Calculated properties

Q: What does PBEsol give for the (100) surface of TiSi (Cmmm) (7.2 Å film)?
A: The N(E) within ~0.2 eV of E_F is 0.683 states/eV per atom.

Task: estimate the PBEsol result for Cl_C (next to 6 Ti) in Ti7WC4 (R3m) (1 in 8).
Answer: a 6.039 Å, length of lattice vector c 14.83 Å, average of the 6 shortest interatomic distances from the doping site 2.274 Å and volume change per atom 2.189 %

Task: estimate the PBEsol result for Sb4S3Te3 (Cm).
Answer: shortest interatomic distance d_min 2.572 Å

Task: estimate the LDA result for Cu substituting for Ag in RuNi2AgAl4 (P4/mmm) (1 in 4).
Answer: N(E) within ~0.4 eV of E_F 0.429 states/eV per atom

In the lab, Sb2Se3 (Pnma) shows a volume of 27.09 Å³/atom (diffraction).
Q: What does PBE+D3(BJ) give for antimony(III) selenide (Sb2Se3) (Pnma)?
A: The mean atomic volume is 26.3 Å3/atom.

Task: estimate the HSE06@PBE result for Mo4S3Se4Te (Cm).
Answer: theoretical maximum gap around the Fermi energy 1.135 eV and theoretical ε(lowest unoccupied) − ε(highest occupied) 1.135 eV

Q: What does vdW-DF-C09 give for Ti4W2NbMoSi8 (Amm2)?
A: The N(E) within ~0.4 eV of E_F is 0.457 states/eV per atom and the ΔE_mix vs. Pmm2 Ti2WMoSi4 and Pmm2 Ti2WNbSi4 is -1.079 meV/atom.

Task: estimate the HSE06 result for Se_Cl (next to 1 Ag and 5 Li) in Li4AgCl5 (I4/mmm) (20% Se) (remark: doubtful).
Answer: total magnetic moment per cell 0.000 μB and maximum local spin moment 0.000 μB

Task: estimate the SevenNet-0 (machine-learned potential) result for a (001)-oriented surface of W2MoSi6 (Immm) (4.8 Å film).
Answer: γ_surf 1.94 J/m^2

Q: What does PET-OMat-S (machine-learned potential) give for Sn2GeSi9 (Cm)?
A: The shear modulus (VRH average) is 46.32 GPa, the VRH-averaged elastic modulus E is 114.3 GPa, the highest Γ-point phonon frequency of the simulation cell is 461.9 1/cm, the ΔE_mix vs. R3m GeSi3 and R3m SnSi3 is -0.376 meV/atom, the ν_VRH is 0.234 and the theoretical Vickers hardness (H_v, empirical model) is 6.994 GPa.

Q: What does optB88-vdW give for SnGe2N4 (I-42d)?
A: The mean atomic volume is 12.9 Å3/atom.

Q: What does PET-OMat-S (machine-learned potential) give for Fe3CoPdNi (Cm)?
A: The shear modulus (VRH average) is 60.02 GPa, the VRH-averaged elastic modulus E is 159.3 GPa, the ν_VRH is 0.327, the longitudinal wave speed c_L in a polycrystal is 5.120 km/s, the S-wave velocity of the polycrystalline material is 2.594 km/s and the Debye temperature from elastic constants is 376.6 K.

Q: What does LDA give for Rb2N2O3Se2S (Pm) (remark: doubtful: it includes the strain energy of another functional's geometry)?
A: The ΔE_f is -0.61 eV/atom.

Q: What does r2SCAN give for Ga substituting for Ti (site 2 of 2) in CuFeTi2O6 (R3) (1 in 8)?
A: The substitutional energy is 4.33 eV.

As measured, CsCl (Pm-3m) has an ionisation energy of 7.71 eV (photoelectric threshold).
Task: estimate the LDA result for a (110)-oriented surface of alpha-caesium chloride (Pm-3m) (14.1 Å film).
Answer: ionization energy 5.69 eV

Task: estimate the PBE result for the (11-20) surface of MgSiN2 (P3m1) (9.3 Å film).
Answer: ionization energy 4.76 eV

Q: What does r²SCAN+rVV10 give for Ag substituting for Cd in CdSiN2 (R3m) (1 in 7) (remark: doubtful: it includes the strain energy of another functional's geometry)?
A: The substitutional energy is 1.12 eV.

Q: What does PBEsol give for a (11-20)-oriented surface of PdPtSbBi (P3m1) (8.4 Å film)?
A: The avg. NN distance r_NN is 2.664 Å, the distance between the top and bottom atomic planes of the slab is 6.859 Å and the shortest interatomic distance d_min is 2.605 Å.

Q: What does r2SCAN give for a (11-20)-oriented surface of SbTiO3 (R3m) (8.5 Å film) (remark: doubtful)?
A: The work function is 3.09 eV.

In the lab, Mg (P63/mmc) shows a mean surface energy of 0.79 J/m².
Task: estimate the EAM (force field) result for the (0001) surface of Mg (R-3m) (13.1 Å film).
Answer: γ_surf 0.35 J/m^2

Experimentally, MoS2 (2H monolayer, P63/mmc) has an ionisation energy of 6.02 eV (monolayer, UPS).
Task: estimate the PBE+D3(BJ) result for an isolated sheet of 3R-molybdenum(IV) sulfide (R3m) (3 layers) (remark: doubtful).
Answer: ionization energy 5.32 eV

Q: What does HSE06@PBE give for Cd2ZnSSe2 (I-4m2)?
A: The theoretical minimum vertical band gap is 1.698 eV.

Task: estimate the LDA result for BaSrRu2O6 (Amm2).
Answer: N(E) within ~0.4 eV of E_F 0.649 states/eV per atom and maximum local spin moment 0.001 μB

Experiment gives MgO (Fm-3m) an electron affinity of 1.2 eV.
Task: estimate the LDA result for the (001) surface of MgO (Fm-3m) (4.2 Å film).
Answer: EA 2.09 eV